Computed values

Mg4CdS5 (space group I-4m2) by r2SCANh => volume 23.1 Å³/atom
SnCl2 (space group P63/m) by r2SCAN+rVV10 => volume 27.2 Å³/atom; vs observed: SnCl2 (Pnma): volume = 26.49 Å³/atom (diffraction)
Th<sub>2</sub>Fe<sub>2</sub>Si<sub>2</sub>C (space group C2/m) by r²SCAN => volume 17.2 Å³/atom
BaLa<sub>2</sub>PdO<sub>5</sub> (space group P4/mbm) by GGA-PBE => volume 15.9 Å³/atom
BaPtGe (space group P2<sub>1</sub>3) by GGA-PBE => volume 26.6 Å³/atom; vs observed: volume = 25.59 Å³/atom (diffraction)
MnO<sub>2</sub> (space group P-3m1) by r2SCAN+U => volume 9.3 Å³/atom; vs observed: MnO2 (P42/mnm): volume = 9.25 Å³/atom (diffraction)
ScFeB<sub>4</sub> (space group Cmmm), spin polarisation off by GGA-PBE => volume 8.6 Å³/atom
Ti5Nb2B12 (space group Immm) by r²SCAN => volume 9.1 Å³/atom
InNbO4 (space group P2/c) by r2SCANh => volume 12.0 Å³/atom; vs observed: volume = 11.96 Å³/atom (diffraction)
CuReN<sub>2</sub> (space group P6<sub>3</sub>/mmc) by r²SCAN => volume 10.7 Å³/atom
Ta5W3 (space group P4/mmm) by r²SCAN => volume 17.1 Å³/atom
Ba<sub>2</sub>Ni<sub>2</sub>O<sub>5</sub> (space group Fdd2) by GGA-PBEsol => volume 14.6 Å³/atom
CoBr<sub>2</sub>Cl<sub>2</sub> (space group P-3m1) by r2SCAN+rVV10 => volume 24.8 Å³/atom
Y<sub>2</sub>ScOs<sub>3</sub> (space group P6<sub>3</sub>/mmc), spin polarisation off by r²SCAN => volume 19.1 Å³/atom
Cr<sub>2</sub>V<sub>3</sub>Se<sub>6</sub> (space group P-31m) by r²SCAN => volume 18.9 Å³/atom
Ce<sub>2</sub>Al<sub>9</sub>C<sub>8</sub> (space group R3m) by r²SCAN => volume 12.5 Å³/atom